Sn3CGe2 (space group #115) / MACE-MPA-0 (machine-learned potential) (remark: without LO-TO splitting) / ω_max(Γ) 406 cm-1
CsClF2 (space group P63/mmc) / PBEsol / c11 20.88 GPa / c12 12.66 GPa / c13 10.61 GPa / c33 13.84 GPa / c44 -1.29 GPa
NpSi3 (space group P4/mmm) / r2SCAN / average DOS within approximately ±0.4 eV of the Fermi level 0.674 states/eV per atom / maximum site-projected spin moment 2.925 Bohr magnetons
Ta5W3N6 (space group C2/m) / PET-OMat-S (machine-learned potential) / wavenumber of the lowest-lying optical phonon at the Brillouin zone centre (negative if imaginary) -112.9 cm-1
orthorhombic dibismuth triselenide (space group #62), +0.75% uniaxial strain along [010] / PBEsol / V/N 27 Å³/atom; vs observed: unstrained Bi2Se3 (Pnma): volume 28.11 Å³/atom (diffraction)
Ti4Se3S (space group #5) / PBEsol (remark: without LO-TO splitting) / ω_max(Γ) 342 cm-1
MoO2 (space group Pa-3) / LDA (remark: doubtful: it includes the strain energy of another functional's geometry) / ΔHf -2.0 eV per atom; vs observed: MoO2 (P21/c): formation enthalpy -588.9 kJ/mol (298 K)
Ni3HgAl2 (space group #123) / HSE12 / average DOS within approximately ±0.2 eV of the Fermi level 0.257 states/eV per atom